Crystal  Space group  observed  Functional  Result
MgCuInTeS2  Cm  -  r2SCAN  density 4.423 g/cc; average nearest-neighbour interatomic distance 2.414 Å; a-axis length 13.56 Å; lattice constant b 4.132 Å; c-axis lattice parameter 5.838 Å; conventional unit cell angle β 115.1 deg
Sc3Hf2ZrNi6  #12  -  r2SCAN  density 8.201 g/cc; average nearest-neighbour interatomic distance 2.714 Å; a-axis length 8.936 Å; lattice constant b 6.316 Å; c-axis lattice parameter 7.102 Å; conventional unit cell angle β 109.1 deg
Ge4SSeTe2  #160  -  r2SCAN  density 4.809 g/cc; average nearest-neighbour interatomic distance 2.576 Å; a-axis length 4.948 Å; c-axis lattice parameter 32.09 Å; mean distance d_avg of the 4 nearest atoms from the Ge site 2.788 Å
SrAl2TiO6  R-3  -  r2SCAN  density 3.764 g/cc; average nearest-neighbour interatomic distance 1.946 Å; a-axis length 4.964 Å; c-axis lattice parameter 17.70 Å; mean distance d_avg of the 6 nearest atoms from the Sr site 2.531 Å
SrPdO3  #186  -  HSE06  density 5.726 g/cc; average nearest-neighbour interatomic distance 2.088 Å; a-axis length 5.533 Å; c-axis lattice parameter 5.295 Å; mean distance d_avg of the 6 nearest atoms from the Pd site 1.987 Å
Sr2Au3Sn  #166  -  r2SCAN  density 10.14 g/cc; average nearest-neighbour interatomic distance 3.045 Å; a-axis length 6.019 Å; c-axis lattice parameter 13.85 Å; mean distance d_avg of the 12 nearest atoms from the Au site 3.204 Å
NiCo2Ga3  #123  -  PBEsol  density 9.200 g/cc; average nearest-neighbour interatomic distance 2.468 Å; a-axis length 2.782 Å; c-axis lattice parameter 8.996 Å; mean distance d_avg of the 8 nearest atoms from the Ga site 2.473 Å
alpha-quartz GeO2  #154  density = 4.228 g/cm³ (α-quartz type, 298 K), a = 4.989, c = 5.653 Å (298 K, diffraction)  PBEsol  density 4.252 g/cc; average nearest-neighbour interatomic distance 1.752 Å; a-axis length 4.987 Å; c-axis lattice parameter 5.691 Å; mean distance d_avg of the 4 nearest atoms from the Ge site 1.755 Å